DFT results

Calculations on Ag2ZnSnSTe3 (No. 8) (-2% biaxial strain in the (001) plane) with PET-MAD-S 1.6+D3(BJ) (machine-learned potential) yield an energy relative to the unstrained structure of 3.484 meV atom⁻¹ and an average in-plane stress (σ$_{xx}$ + σ$_{yy}$)/2 (tensile > 0) of -0.982 GPa.
With MGGAC, we obtain for C$_6$H$_5$ClN$_2$ (P-1) a calculated min. direct gap of 2.930 eV.
Calculations on MnRhPd6 (Fmmm) with MACE-MPA-0 (machine-learned potential) yield a mean atomic volume of 15.2 Å3/atom.
Calculations on SrCaPd$_2$CuGe$_3$ (P1) (-1% strain applied along the [001] axis) with r2SCAN yield a density of states within about 0.4 eV of the Fermi energy of 0.495 states/eV per atom, an energy relative to the unstrained structure of 0.312 meV atom⁻¹ and a uniaxial stress σ (positive in tension) of -0.549 GPa.
Calculations on ScIn$_6$GaN$_8$ (P3m1) with HSE06 yield a conduction-band effective mass of 0.14 mₑ.
With PBEsol, we obtain for TiGeO$_4$ (Cmmm) (remark: doubtful: two programs disagree under PBEsol) a ν (Hill average) of 0.272 and a polycrystalline longitudinal sound velocity of 8.695 km/s.
With HSE06, we obtain for Cu$_2$ZnSiS$_4$ (CZSiS) (Pc) (-1.5% strain applied along the [100] axis) a lattice parameter along the a axis of 6.051 Å, a unit-cell parameter b of 6.432 Å, a unit cell dimension c of 9.611 Å, a density of 3.982 g/cm^3, an average nearest-neighbor distance of 2.199 Å and a minimum distance from Cu to its nearest neighbors of 2.296 Å. Measurements on Cu2ZnSiS4 (Pc) find a = 6.134 Å (synchrotron powder X-ray diffraction, on the paper's own axes). Measurements on unstrained Cu2ZnSiS4 (orthorhombic wurtz-stannite, Pmn21) find a density of 3.97 g/cm³ (calculated from X-ray cell).
With PBEsol, we obtain for CdHgZn$_2$S$_3$Se (Cm) a ΔE$_f$ of -0.58 eV per atom.
With r2SCAN, we obtain for Eu2H3I (P-3m1) a ΔE$_f$ of -1.06 eV per atom.
Calculations on NbV$_4$Ni (F-43m) with PET-OMat-S (machine-learned potential) yield a minimum optical phonon frequency ω$_{min}$ at the Γ point (imaginary modes negative) of 116.0 cm-1.
Calculations on PtCu$_3$Al (Imm2) with PBEsol yield a minimum optical phonon frequency ω$_{min}$ at the Γ point (imaginary modes negative) of 91.83 cm-1.
With r²SCAN+D3(BJ), we obtain for TiTa3SSe7 (Pm) an average nearest-neighbor distance at the 6-coordinate Ta site of 2.577 Å.